With GGA-PBE, we obtain for TlIn₃SbBi₃ [Amm2, orthorhombic] a lattice constant a of 4.967 Å, a lattice constant b of 10.01 Å, a lattice constant c of 9.954 Å, a density of 8.707 g/cm³, a mean distance to the nearest neighbour of 3.163 Å and a shortest distance from Sb to its first shell of neighbours of 3.192 Å.

Calculations on Hg₂SnSe₂Te [P3m1, trigonal] with rev-vdW-DF2 yield a volume of 26.2 Å³ per atom.

Calculations on a freestanding sheet of GeBi₂Te₄ (+1% biaxial strain in its plane) with vdW-DF-cx yield an energy relative to the unstrained cell of 1.829 meV/atom and a mean in-plane stress, positive in tension of 1.176 N/m.

With DFT-LDA, we obtain for ordered Ta₀.₂₅Nb₀.₇₅P [Imm2, orthorhombic] a density of states within about 0.2 eV of the Fermi level of 0.237 states/eV per atom.

Calculations on TaVCSi [R3m, rhombohedral] with vdW-DF (remark: doubtful: it includes the strain energy of another functional's geometry) yield a formation energy of -0.36 eV per atom.

Calculations on HfSnO4 [R-3m] with SevenNet-0 (machine-learned potential) yield a volume of 11.2 Å³ per atom.

Calculations on Zn₂SiGeN₄ [Pc, monoclinic] with MACE-MPA-0 (machine-learned potential) (remark: without LO-TO splitting) yield a highest zone-center phonon of 839 cm⁻¹.

Calculations on In₂NSb [R3m, rhombohedral] with r²SCAN yield a lattice constant a of 3.950 Å, a lattice constant c of 21.43 Å, a density of 6.288 g/cm³, a mean distance to the nearest neighbour of 2.351 Å, a shortest distance from Sb to its first shell of neighbours of 2.763 Å and a longest distance from Sb to its first shell of neighbours of 2.927 Å.

Calculations on Fe6GaSb [P-6m2] (no spin) with r²SCAN yield a density of states within about 0.2 eV of the Fermi level of 2.525 states/eV per atom.

With PET-OMat-S (machine-learned potential), we obtain for TaS₄ [P4/mcc, tetragonal] a shear modulus (Hill average) of 51.76 GPa, a Young's modulus (Hill average) of 120.5 GPa, an elastic constant C11 of 146.2 GPa, an elastic constant C12 of 23.60 GPa, an elastic constant C13 of 11.11 GPa and an elastic constant C33 of 154.1 GPa.

With PET-MAD-S 1.6 (machine-learned potential), we obtain for eta2-AlCu [C2/m] (-2.4% biaxial strain in the (100) plane) a volume of 13.3 Å³ per atom. Measurements on unstrained AlCu (C2/m) find a volume of 14.03 Å³/atom (diffraction).

Calculations on NiPtAs [P4/nmm, tetragonal] (on the lattice of RhNiAs) with GGA-PBEsol yield a density of states within about 0.2 eV of the Fermi level of 0.607 states/eV per atom.

Calculations on HgVLu [Fmm2, orthorhombic] (-3% biaxial strain in the (010) plane) with r²SCAN yield a largest spin moment on one atom of 2.635 μB.

With MACE-MPA-0 (machine-learned potential), we obtain for TaCrO₄ [Cmmm, orthorhombic] (-1% biaxial strain in the (001) plane) an energy relative to the unstrained cell of 2.707 meV/atom and a mean in-plane stress, positive in tension of -3.904 GPa.

With GGA-PBEsol, we obtain for NbVLi₂O₆ [P4/m, tetragonal] (remark: doubtful) an electron effective mass of 0.48 electron masses.

With PET-OMat-S (machine-learned potential), we obtain for delta-MoN [P63mc] (-3% uniaxial strain along [0001]) a volume of 10.0 Å³ per atom. In the lab, unstrained MoN (P63mc) shows a volume of 10.01 Å³/atom (diffraction).

Calculations on a freestanding sheet of ZrTe₂O₈ with r²SCAN yield an ionization energy of 9.45 eV.

With rev-vdW-DF2, we obtain for BiMnO3 [P4mm] a density of 8.521 g/cm³, a mean distance to the nearest neighbour of 2.031 Å, a lattice constant a of 3.883 Å, a lattice constant c of 4.031 Å and a shortest distance from Bi to another atom of 2.400 Å. In experiments on BiMnO3 (perovskite), the density is 8.43 g/cm³ (from unit-cell volume).

Calculations on ZnCuTi₂Si₄ [P-4m2, tetragonal] with GGA-PBEsol yield a volume of 13.6 Å³ per atom.

Calculations on Ga₂SrAs₂ [P2₁/c, monoclinic] (-3% biaxial strain in the (001) plane, other dimensions held) with MACE-MPA-0 (machine-learned potential) yield an energy relative to the unstrained cell of 12.77 meV/atom and a mean in-plane stress, positive in tension of -2.895 GPa.

With EAM (force field), we obtain for Fe₃Pd₂ [I4/mmm, tetragonal] a shear modulus (Hill average) of 47.82 GPa, a Young's modulus (Hill average) of 131.3 GPa, an elastic constant C11 of 210.4 GPa, an elastic constant C12 of 153.7 GPa, an elastic constant C13 of 164.9 GPa and an elastic constant C33 of 175.2 GPa.

Calculations on MgO [P4₂/mnm, tetragonal] (+2% uniaxial strain along [001], other dimensions held) with SevenNet-l3i5+D3(BJ) (machine-learned potential) yield an energy relative to the unstrained cell of 3.111 meV/atom and a uniaxial stress, positive in tension of 3.957 GPa.

With GGA-PBE, we obtain for AlGa₃N₂Sb₂ [Cm, monoclinic] a calculated band gap of 0.00 eV.

Calculations on CdAuNd [P6₃/mmc, hexagonal] with MACE-MPA-0 (machine-learned potential) yield a bulk modulus of 58 GPa.